compound & symmetry & method & volume [Å³/atom] & expt. \\
\hline
Cs4Cu2Cd5Se8 & I222 & r2SCAN+rVV10 & 29.1 & - \\
Ca3SnH2 & Cmcm & r²SCAN & 21.9 & volume = 21.93 Å³/atom (296 K, diffraction) \\
Sr2MnTaO6 & I4/m, tetragonal & r2SCAN+U+rVV10 & 12.4 & - \\
W2HI2Br3 & Ama2 & r2SCAN+U+rVV10 & 30.6 & - \\
CdZnCl4 & C2/m & r2SCAN+rVV10 & 22.8 & - \\
Ca2AlCrO5 & Ima2, orthorhombic & r2SCAN+U & 11.8 & - \\
Mo9P & Amm2, orthorhombic & GGA-PBE & 15.6 & - \\
TaZn2 & P63/mmc, hexagonal & r²SCAN & 14.6 & - \\
ordered Rb0.5Na0.5TaO3 & R3m, rhombohedral & r²SCAN & 12.8 & - \\
ordered Ca2Mg0.5Cd0.5Sb2 & Cm, monoclinic & r2SCAN+rVV10 & 29.4 & - \\
CaThO3 & Pnma & r²SCAN & 15.8 & - \\
Sr2Bi3 & Pnna, orthorhombic & GGA-PBE & 36.2 & volume = 35.03 Å³/atom (diffraction) \\
SrCuP & P63/mmc, hexagonal & GGA-PBE & 21.0 & - \\
Ta3Re & Fm-3m, cubic & r²SCAN & 16.9 & - \\
Sc2SnF8 & Cmc21, orthorhombic & r2SCAN+rVV10 & 16.4 & - \\
Na2Si3O7·H2O & P21/c, monoclinic & r2SCAN+rVV10 & 12.0 & volume = 12.32 Å³/atom (diffraction) \\